Calculated properties

monoclinic Li2MnFeO4 (space group P2, #3), -1.5% equibiaxial strain in (001) by DFT-PBEsol => net moment 0.00 μB per atom
spinel GeFe2O4, external pressure of 6 GPa by DFT-HSE06 => net moment 1.14 μB per atom
orthorhombic Eu2Rh4Pt3In16 (space group Cmmm, #65) by PBE+U => net moment 0.57 μB per atom
cubic Ni3Ag (space group Fm-3m, #225) by DFT-PBE => net moment 0.37 μB per atom
monoclinic FeCl2 (space group C2/m, #12), [010] axis strained by +1.5%, remaining dimensions unchanged by WC (remark: not the ground state) => net moment 0.00 μB per atom [experiment: unstrained FeCl2 (R-3m): saturation moment per atom 1.467 μB (single crystal, in a saturating field, 4.2 K, saturation magnetisation above the metamagnetic transition)]
orthorhombic MnPtNi2 (space group Pmmm, #47) by WC => net moment 1.18 μB per atom
orthorhombic Fe2PtNi (space group Pmmm, #47), +1.6% equibiaxial strain in (010) by DFT-PBEsol => net moment 1.61 μB per atom
VSn2S6 (space group P-3m1), +3% uniaxial strain along [0001], other dimensions held by rev-vdW-DF2 => net moment 0.11 μB per atom